Simulation summary

* Ru2YP2 (I4/mmm, #139): r2SCAN meta-GGA (remark: without LO-TO splitting) highest phonon wavenumber at q = 0 (without LO–TO splitting) 415 1/cm
* SrMg4S2O3 (Cm): r2SCAN meta-GGA highest phonon frequency at q = 0 for the cell used in the calculation 571.8 1/cm
* beta-PbO, (100) in-plane biaxial strain of -0.5%: r2SCAN+rVV10 atomic volume 19 A^3/atom [experiment: unstrained PbO (Pbcm): volume = 19.30 Å³/atom (diffraction)]
* Sc2SbBi (P6_3/mmc, #194), (0001) in-plane biaxial strain of +1.5%: r2SCAN meta-GGA strain perpendicular to the (0001) plane -1.248 %
* AlCuRu (I4mm, #107): PBEsol+DMFT largest paramagnetic-state d-shell local moment at long times 0.216 μB, maximum short-time (τ = 0) d-shell moment 1.436 μB, quasiparticle mass enhancement 1.224
* Ti4CN3 (Pmmm), on the lattice of Zr4CN3: HISS calculated E_gap 0.0 eV
* Zn3SSe2 (P3m1): DFT-LDA atomic volume 21 A^3/atom
* W2N (P6_3/mmc, #194), (10-10) in-plane biaxial strain of +3%: DFT (PBEsol) electronic density of states near the Fermi level (within about 0.2 eV) 0.577 states/eV per atom, strain energy per atom 38.19 meV per atom, avg. in-plane stress (+ = tension) 16.33 GPa
* TaGe (Fm-3m): r2SCAN meta-GGA electronic density of states near the Fermi level (within about 0.2 eV) 0.579 states/eV per atom, ⟨vF⟩ 6.247 10⁵ m/s
* Na2PbGeSe4 (Cm): HSE06 hybrid DFT E_form -0.8 eV/atom
* Cu3Mg (I4/mmm, #139): r2SCAN+D3(BJ) electronic density of states near the Fermi level (within about 0.2 eV) 0.283 states/eV per atom, ⟨vF⟩ 11.15 10⁵ m/s
* Zn6S3TeSe2 (C2, #5): DFT (PBEsol) E_form -0.7 eV/atom
* SiC3O8 (C2, #5): r2SCAN meta-GGA polycrystalline shear modulus in the Voigt-Reuss-Hill approximation 62.83 GPa, Young's modulus (Voigt–Reuss–Hill average) 154.8 GPa, highest phonon frequency at q = 0 for the cell used in the calculation 1308 1/cm, ν (Hill average) 0.232, longitudinal acoustic velocity (polycrystalline average) 8.204 km/s, polycrystalline transverse sound velocity 4.845 km/s
* AgCa2 (I4/mmm, #139): DFT (PBEsol) Debye temperature (elastic) 216.7 K
* ordered MgS0.2Se0.8 (Immm, #71): r2SCAN+rVV10 (remark: doubtful) electron effective mass 0.31 m₀
* ordered CsK0.5Rb0.5Te (P-4m2, #115): MACE-MPA-0 (machine-learned potential) K0 12 GPa
* Co2Mo (Fd-3m, #227): DFT (PBEsol) calculated E_gap 0.0 eV
* Mg2Pb2SnS5 (R3m), +1.2% uniaxial strain along [0001]: MACE-MPA-0 (machine-learned potential) atomic volume 23 A^3/atom
* karrooite (Ti2MgO5): DFT-LDA atomic volume 11 A^3/atom [experiment: volume = 11.37 Å³/atom (diffraction)]
* Au5CuAs2 (I4/mmm, #139): r2SCAN meta-GGA (remark: doubtful: the cell and its end members may not have kept one structure) excess enthalpy over a mechanical mixture of Pm-3m Cu3As and Pm-3m Au3As -1.200 meV per atom
* FeRu3Ga12 (Amm2): DFT (PBEsol) (remark: doubtful: the gap is so narrow that the bands may be inverted) electron effective mass 0.76 m₀
* Mo5TiGe2 (P-4m2, #115): HSE06 hybrid DFT electronic density of states near the Fermi level (within about 0.2 eV) 0.372 states/eV per atom
* NbLa2KO6 (C2/m, #12), (010) in-plane biaxial strain of -1.5%: PET-OMat-S (machine-learned potential) (remark: without LO-TO splitting) highest phonon wavenumber at q = 0 (without LO–TO splitting) 775 1/cm
* Ga3Ti4Y4Ge (I4mm, #107), in the unit cell of Y4Ti4Si3Ge: HSE03 electronic density of states near the Fermi level (within about 0.4 eV) 0.828 states/eV per atom